{"formula": "CsMg4SbP2", "sg": "P4/mmm", "xc": "CAM-B3LYP", "mean atomic volume [Å³/atom]": 27.9}
{"formula": "TiFe4Ir", "sg": "F-43m", "case": "ferromagnetic alignment", "xc": "HSE", "magnetic moment [Bohr magnetons per atom]": 1.84}
{"formula": "C8H8I4", "sg": "P2_1/c", "case": "uniaxially strained by +1% along [010]", "xc": "rVV10", "CBM effective mass [m0]": 1.82}
{"formula": "Pb2BiInS5", "sg": "Cmc2_1", "xc": "M08-HX", "computed Eg^dir [eV]": 4.596}
{"formula": "TiCo4Pt", "sg": "F-43m", "case": "-1.5% biaxial strain in the (111) plane, other dimensions held", "xc": "PBEsol+DMFT", "computed band gap Eg [eV]": 0.00}
{"formula": "ZrPo", "sg": "P6_3/mmc", "case": "uniaxially strained by +0.5% along [1-100]", "xc": "DFT-LDA", "remark": "without LO-TO splitting", "ω_max(Γ) [cm-1]": 174}
{"formula": "YbCo2Ga2", "sg": "I4/mmm", "case": "ε_biax = -1% in the (001) plane", "xc": "MACE-MPA-0 (machine-learned potential)", "mean atomic volume [Å³/atom]": 16.3}
{"formula": "TaMo2Se6", "sg": "Cm", "xc": "r²SCAN+D3(BJ)", "ΔHf [eV atom⁻¹]": -0.81}
{"formula": "ordered Hf0.5Ti0.5Ag5", "sg": "I4/mmm", "case": "uniaxially strained by -0.5% along [001]", "xc": "r²SCAN", "average Poisson strain [%]": 0.222}
{"formula": "ordered PbS0.4Se0.2Te0.4", "sg": "I4mm", "case": "ε_biax = +2% in the (110) plane", "xc": "MACE-MPA-0 (machine-learned potential)", "energy relative to the unstrained structure [meV/atom]": 5.351, "mean in-plane stress (negative in compression) [GPa]": 1.279}
{"formula": "wolframite InTaO4", "sg": "P2/c", "case": "ε_biax = +2% in the (010) plane", "xc": "WC", "remark": "doubtful", "harmonic mean of the directional hole effective masses [m0]": 3.930}
{"formula": "Ni7Pt", "sg": "P4/mmm", "xc": "GGA-PBEsol", "D_calc [g/cm^3]": 11.40, "avg. NN distance rNN [angstrom]": 2.460, "cell parameter a [angstrom]": 3.539, "unit-cell parameter c [angstrom]": 7.045, "average distance from the Ni site to the atoms in its nearest-neighbour shell [angstrom]": 2.587}
{"formula": "Pb2CuO2Cl2", "sg": "I4/mmm", "xc": "DFT-LDA", "mean atomic volume [Å³/atom]": 17.1}
{"formula": "Fe2Pt3Ni2", "sg": "C2/m", "xc": "GGA-PBEsol", "magnetic moment [Bohr magnetons per atom]": 1.15}
{"formula": "Ni9Al2Si", "sg": "P4/mmm", "xc": "SCAN", "DOS within ~0.4 eV of EF [states/eV per atom]": 0.874}
{"formula": "BaFeO2H", "sg": "P4/mmm", "xc": "MACE-MPA-0 (machine-learned potential)", "bulk modulus B [GPa]": 118}
{"formula": "TiMn2Al", "sg": "P4/mmm", "xc": "GGA-PBEsol", "ΔHf [eV atom⁻¹]": -0.32}
{"formula": "Sr2FeTaO6", "sg": "P4/mmm", "case": "ε_biax = +2% in the (001) plane", "xc": "rev-vdW-DF2+U", "remark": "doubtful: so small a gap may close between the k-points", "computed band gap Eg [eV]": 0.10, "lab value": "Sr2FeTaO6 (alloy, Pnma): band gap 2.08 eV (nanostructure, diffuse reflectance)"}
{"formula": "La2NiPtO6", "sg": "C2/m", "case": "ferromagnetic alignment", "xc": "LDA+U", "computed band gap Eg [eV]": 1.43}
{"formula": "YRh2GaPb", "sg": "P4/nmm", "xc": "GGA-PBEsol", "remark": "without LO-TO splitting", "ω_max(Γ) [cm-1]": 227}
{"formula": "CsNbCl3", "sg": "P6_3/mmc", "xc": "PBEsol+SOC", "remark": "doubtful: a missing or small moment may come from starting with too little spin, or none", "computed band gap Eg [eV]": 0.00}
{"formula": "Y5Si2O12", "sg": "C2/m", "xc": "SevenNet-0 (machine-learned potential)", "lowest q = 0 optical phonon frequency ν_opt (minus sign if imaginary) [cm-1]": 114.3}
{"formula": "SrMnZnAs", "sg": "P4/nmm", "case": "on the lattice of SrMnZnP", "xc": "GGA-PBEsol", "magnetic moment [Bohr magnetons per atom]": 0.40}
{"formula": "Hf2TaPdSi4", "sg": "Pmm2", "xc": "MACE-MPA-0 (machine-learned potential)", "ΔHf [eV atom⁻¹]": -0.34}